| compound | symmetry | case | measured | theory | remark | result |
|---|---|---|---|---|---|---|
| Na2ZrF6 | P-31m | - | - | an optimally tuned hybrid (PBE-based) | - | tuned share of exact exchange at short range 44.9 %; spread of the Wannier function that it's tuned on 0.60 Å² |
| lutetium oxybromide | P4/nmm | - | - | HSEsol | - | energy of formation -3.09 eV/atom |
| N3 O1 P2 Rb1 | P2_1 | - | - | r2SCAN+rVV10 | - | energy of formation -1.18 eV/atom |
| Ce2Ti7N11 | C2/m | - | - | PBE | - | calculated band gap 0.00 eV |
| Ba2 O7 Si2 Te1 V1 | Pba2 | - | - | r2SCAN+U | - | net moment 0.00 μB/atom |
| Er1 F1 S1 | P4/nmm | - | - | PBE | 4f moments left out | net moment 0.00 μB/atom |
| O2 Rb1 Rh1 | R-3m | - | - | PBE | - | bulk modulus 111 GPa |
| TiO2 | R-3m | - | TiO2 (P42/mnm): volume = 10.40 Å³/atom (diffraction) | r2SCAN | - | volume 11.9 Å³/atom |
| FeCrSiO5 | C2/c | - | - | r2SCAN+U | - | energy of formation -2.42 eV/atom |
| Cr1 F4 Na2 | P2_1/c | - | - | a learned potential, Reuss's bound at 300 K, on a structure that the potential relaxed and DFT didn't | - | Reuss bulk modulus at 300 K by a learned potential 44.1 GPa |
| K3 P7 | R3m | - | - | DD-RSH-CAM | - | calculated excess of the least direct gap over the band gap by DD-RSH-CAM 0.14 eV |
| Cr1 K1 Na1 O4 | P3m1 | - | - | r2SCAN | - | mass that the first step gives off as O2 3.1 % |
| Be3 K1 Li2 P3 | P6_3/mmc | compare: mixture | - | LDA against the same mixture | - | energy in LDA above the mixture of its competing phases 36 meV per atom |
| Ge1 O6 Te1 Tl2 | R3 | - | - | r2SCAN | - | net moment 0.00 μB/atom |
| A15 Ta3Pt | - | - | - | r2SCAN | - | volume 17.2 Å³/atom |
| NaMo2OF5 | C2 | - | - | r2SCAN | - | net moment 0.00 μB/atom |
| Au2 Hg1 O4 | I4_1/a | - | - | HSE06 | - | calculated band gap 2.15 eV |
| UNb2B4 | Immm | - | - | r2SCAN | - | energy of formation -0.55 eV/atom |
| F6 Hf1 V1 | Fm-3m | - | - | r2SCAN+rVV10 | - | net moment 0.00 μB/atom |
| Mn1 Ni1 Se2 | C2 | - | - | r2SCAN | - | splitting of the conduction edge between the spins 1.23 eV |
| Gd1 Pt6 Si3 | P6_3/m | - | - | r2SCAN | the magnetic order is undecided | largest atomic moment 7.05 μB; magnetisation 0.00 T; size of the spin polarisation at Fermi level 0.0 %; lead of parallel spins over the best other order -2 meV per magnetic atom |
| Rb2UTcO6 | Fm-3m | - | - | r2SCAN+U | - | largest atomic moment 1.61 μB; magnetisation 0.00 T; lead of parallel spins over the best other order -38.4 meV per magnetic atom |
| iron phosphate | I-4 | start: HSE06 | - | DFT (HSE06) | - | band gap of the HSE06 run from which G0W0 starts 4.45 eV |
| Be1 Ga2 Te4 | I-4 | - | - | HSE06 | - | calculated band gap 1.58 eV |